DFT results

Hg3CdSe4 (P-43m, cubic)
functional: PET-OMAD-S+D3(BJ) (machine-learned potential)
isotropic aggregate V_P: 3.071 km/s
shear sound speed (polycrystalline): 1.289 km/s
elastic Debye temperature θ_D: 143.4 K

Al2In3As2P3 (Cm, monoclinic)
functional: SevenNet-0 (machine-learned potential)
isotropic aggregate V_P: 4.779 km/s
shear sound speed (polycrystalline): 2.522 km/s
elastic Debye temperature θ_D: 287.2 K

LaYNb2O8 (C2)
functional: DFT (PBEsol)
isotropic aggregate V_P: 6.143 km/s
shear sound speed (polycrystalline): 3.200 km/s
elastic Debye temperature θ_D: 455.5 K

Al6PSb3As2 (Pm, monoclinic)
functional: PET-OMat-S (machine-learned potential)
isotropic aggregate V_P: 5.239 km/s
shear sound speed (polycrystalline): 2.975 km/s
elastic Debye temperature θ_D: 331.4 K

InAlGa2As3Sb (Cm)
functional: MACE-MPA-0 (machine-learned potential)
isotropic aggregate V_P: 4.314 km/s
shear sound speed (polycrystalline): 2.326 km/s
elastic Debye temperature θ_D: 259.3 K

GaAl5PAs2Sb3 (Pm, monoclinic)
functional: PET-OMat-S (machine-learned potential)
isotropic aggregate V_P: 5.077 km/s
shear sound speed (polycrystalline): 2.925 km/s
elastic Debye temperature θ_D: 325.5 K

CdSe (Fm-3m)
functional: optB88-vdW
isotropic aggregate V_P: 3.904 km/s
shear sound speed (polycrystalline): 2.106 km/s
elastic Debye temperature θ_D: 242.8 K
expt.: CdSe (P63mc): longitudinal speed of sound = 3.57 km/s (single crystal, low temperature, resonant Brillouin scattering), transverse speed of sound = 1.54 km/s (single crystal, 300 K, piezoelectrically active shear mode), Debye temperature = 181 K

CsSbO3 (Pm-3m, cubic)
functional: DFT-LDA
isotropic aggregate V_P: 6.065 km/s
shear sound speed (polycrystalline): 3.651 km/s
elastic Debye temperature θ_D: 503.9 K

In5GaAs4N2 (P1)
functional: MACE-MPA-0 (machine-learned potential)
isotropic aggregate V_P: 4.207 km/s
shear sound speed (polycrystalline): 2.134 km/s
elastic Debye temperature θ_D: 249.9 K

zinc-blende SiGe (F-43m)
functional: GFN1-xTB (tight binding)
isotropic aggregate V_P: 5.971 km/s
shear sound speed (polycrystalline): 3.299 km/s
elastic Debye temperature θ_D: 384.1 K

Li2AsPSe4 (P1, triclinic)
functional: DFT (PBE)
isotropic aggregate V_P: 3.061 km/s
shear sound speed (polycrystalline): 1.851 km/s
elastic Debye temperature θ_D: 216.1 K

InP
functional: DFT (PBE)
isotropic aggregate V_P: 4.703 km/s
shear sound speed (polycrystalline): 2.614 km/s
elastic Debye temperature θ_D: 290.9 K
expt.: longitudinal speed of sound = 5.16 km/s, transverse speed of sound = 3.103 km/s (zincblende, 300 K, one of two shear modes), Debye temperature = 425 K

SnGe3Si8 (C2)
functional: GFN1-xTB (tight binding)
isotropic aggregate V_P: 6.293 km/s
shear sound speed (polycrystalline): 3.422 km/s
elastic Debye temperature θ_D: 398.4 K

Al4As3P (P-43m, cubic)
functional: GFN1-xTB (tight binding)
isotropic aggregate V_P: 5.579 km/s
shear sound speed (polycrystalline): 2.948 km/s
elastic Debye temperature θ_D: 352.5 K

RbKCs2S6 (Cm, monoclinic)
functional: DFT (PBEsol)
isotropic aggregate V_P: 2.918 km/s
shear sound speed (polycrystalline): 1.626 km/s
elastic Debye temperature θ_D: 173.0 K

Al (Fm-3m)
functional: PET-OMat-S (machine-learned potential)
isotropic aggregate V_P: 6.408 km/s
shear sound speed (polycrystalline): 3.140 km/s
elastic Debye temperature θ_D: 413.1 K
expt.: longitudinal speed of sound = 6.26 km/s (293 K, isotropic solid), transverse speed of sound = 3.08 km/s (293 K, isotropic solid), Debye temperature = 428 K (compiled low-temperature limit)

Al4AsP3 (P-43m, cubic)
functional: PET-MAD-S 1.6+D3(BJ) (machine-learned potential)
isotropic aggregate V_P: 7.127 km/s
shear sound speed (polycrystalline): 4.076 km/s
elastic Debye temperature θ_D: 490.4 K

GaAs
functional: GFN1-xTB (tight binding)
isotropic aggregate V_P: 4.300 km/s
shear sound speed (polycrystalline): 2.312 km/s
elastic Debye temperature θ_D: 266.0 K
expt.: longitudinal speed of sound = 5.24 km/s, transverse speed of sound = 3.35 km/s (300 K), Debye temperature = 360 K (effective value at 300 K)

In2GaAl3P6 (P31m)
functional: PET-MAD-S 1.6 (machine-learned potential)
isotropic aggregate V_P: 6.048 km/s
shear sound speed (polycrystalline): 3.397 km/s
elastic Debye temperature θ_D: 401.1 K

AlGaIn3P4As (Cm, monoclinic)
functional: PET-OMat-S+D3(BJ) (machine-learned potential)
isotropic aggregate V_P: 5.092 km/s
shear sound speed (polycrystalline): 2.803 km/s
elastic Debye temperature θ_D: 323.7 K

zinc-blende GaN
functional: GFN1-xTB (tight binding)
isotropic aggregate V_P: 5.625 km/s
shear sound speed (polycrystalline): 3.180 km/s
elastic Debye temperature θ_D: 448.9 K
expt.: GaN (P63mc): longitudinal speed of sound = 7.8 km/s (from the single-crystal elastic constants), transverse speed of sound = 4.44 km/s (from the single-crystal elastic constants); GaN (wurtzite, P63mc): Debye temperature = 600 K

GaAlIn6P8 (Pm, monoclinic)
functional: GFN1-xTB (tight binding)
isotropic aggregate V_P: 4.984 km/s
shear sound speed (polycrystalline): 2.547 km/s
elastic Debye temperature θ_D: 289.8 K

CdZn3O4 (P-43m, cubic)
functional: WC
isotropic aggregate V_P: 5.890 km/s
shear sound speed (polycrystalline): 2.539 km/s
elastic Debye temperature θ_D: 365.2 K

Ni4Ti4Si3Ge (P-43m, cubic)
functional: DFT (PBEsol)
isotropic aggregate V_P: 7.220 km/s
shear sound speed (polycrystalline): 4.140 km/s
elastic Debye temperature θ_D: 566.4 K